DFT results

Q: What does r²SCAN give for monoclinic CuAu8Ge2 (C2/m, no. 12)?
A: The density of states within about 0.4 eV of the Fermi level is 0.295 states/eV per atom.

Task: estimate the HSE result for a neutral Sc vacancy in MgScAlO4 (Imma) (28-atom cell, from the pure elements) (remark: doubtful: it includes the strain energy of another functional's geometry).
Answer: formation energy 14.00 eV

Q: What does LDA give for In substituting for Ag (site 3 of 3) in Ag3Cu3Al (R3m) (1 in 12) (remark: doubtful: it includes the strain energy of another functional's geometry)?
A: The substitution energy is -0.16 eV.

Task: estimate the HSE06+D3(BJ) result for a neutral Se vacancy (site 2 of 2) in Sn4S3Se2Te3 (P3m1) (36-atom cell).
Answer: density of states within about 0.4 eV of the Fermi level 0.144 states/eV per atom

Q: What does rMS-RPBEl give for IrCoPbO6 (P312)?
A: The density of states within about 0.4 eV of the Fermi level is 0.593 states/eV per atom.

Q: What does GGA-PBEsol give for neutral vanadium on the Ti site in tetragonal TaTiVO6 (P4_2nm, no. 102) (36-atom cell, from the pure elements)?
A: The formation energy is 1.99 eV.

Task: estimate the r2SCAN+D3(BJ)-ATM result for a sheet of PdNb2S4Se2 (C2/m) (2 layers).
Answer: cleavage energy 0.34 J/m2

Q: What does HISS give for a neutral S vacancy (site 2 of 2) in a sheet of Pt3TeS4Se (36-atom cell)?
A: The computed widest gap near the Fermi level is 1.507 eV and the computed gap between filled and empty levels is 1.507 eV.

Q: What does r2SCAN+SOC give for monoclinic Sn6AsTe3S2 (C2/m, no. 12) (remark: doubtful: it includes the strain energy of another functional's geometry)?
A: The formation energy is -0.23 eV/atom.

Task: estimate the r²SCAN result for tetragonal NiK3O2 (P4_2/mnm, no. 136).
Answer: volume 21.0 Å³/atom
In the lab, NiK3O2 (P41212) shows a volume of 21.34 Å³/atom (diffraction).

Task: estimate the r2SCAN+SOC result for monoclinic BiTl5Te4 (C2/m, no. 12) (remark: doubtful: the gap is so narrow that the bands may be inverted).
Answer: electron effective mass 0.18 m_e

Q: What does HISS give for the (100) surface of Cu2Ge3O8 (C2/m) (9.6 Å film) (remark: not the ground state)?
A: The magnetic moment is 0.15 μB/atom.

Q: What does TM give for V_{Pd}^× (site 3 of 3) in monoclinic InPd5Sc6 (C2/m, no. 12) (24-atom cell, from the pure elements) (remark: doubtful: it includes the strain energy of another functional's geometry)?
A: The formation energy is 2.31 eV.

Q: What does optB88-vdW give for Se_{Sb} in orthorhombic GaIn4P3Sb2 (F222, no. 22) (1 in 6) (remark: doubtful: it includes the strain energy of another functional's geometry)?
A: The substitution energy is -0.62 eV.

Task: estimate the rev-vdW-DF2 result for hexagonal AuCaAs(11-20) (P-6m2, no. 187) (19.5 Å film).
Answer: work function 4.09 eV

Task: estimate the HISS result for monoclinic Mo4W5 (C2/m, no. 12).
Answer: computed band gap 0.00 eV

Q: What does r²SCAN give for a (10-10)-oriented slab of GaZnNi4Hf2 (about 10 Å thick)?
A: The work function is 3.82 eV.

Q: What does optB88-vdW give for a neutral Cd-on-Hg antisite (next to 1 Se and 3 Te) in Cd4Hg2SeTe5 (P3m1) (36-atom cell, from the pure elements) (remark: doubtful: it includes the strain energy of another functional's geometry)?
A: The formation energy is -0.80 eV.

Q: What does GGA-PBEsol give for Zr2Ti2BiSb (I4mm)?
A: The density of states within about 0.2 eV of the Fermi level is 0.641 states/eV per atom, the shear modulus (Hill average) is 42.87 GPa, the Young's modulus (Hill average) is 114.9 GPa, the elastic constant C11 is 157.7 GPa, the elastic constant C12 is 100.6 GPa and the elastic constant C13 is 92.40 GPa.

Task: estimate the HSE result for orthorhombic La2Se3S (Imm2, no. 44).
Answer: density 5.234 g/cm³, mean distance to the nearest neighbour 2.699 Å, lattice constant a 4.294 Å, lattice constant b 13.76 Å, lattice constant c 5.873 Å and mean distance from Se to its nearest neighbour 2.699 Å

Task: estimate the GGA-PBEsol result for Ir_{Al}^× (11-fold site) in tetragonal Al5IrHf (P4/mmm, no. 123) (56-atom cell).
Answer: density of states within about 0.4 eV of the Fermi level 0.329 states/eV per atom

Task: estimate the DD-r2SCANH result for Li_{Mg} in monoclinic Ga2MgSe2Te2 (C2, no. 5) (1 in 5).
Answer: computed widest gap near the Fermi level 2.050 eV, net spin moment of the cell 1 μB and largest spin moment on one atom 0.120 μB

Q: What does optPBE-vdW give for a (100) film of Fr4OCl2 (about 14 Å thick (on the ordered crystal's own axes))?
A: The electron affinity is 2.26 eV.

Task: estimate the GGA-PBEsol result for the (010) surface of WVO4 (Pbcn) (5.5 Å film) (remark: not the ground state).
Answer: density of states within about 0.2 eV of the Fermi level 0.372 states/eV per atom, spin polarisation near the Fermi level 95.19 % and largest spin moment on one atom 1.946 μB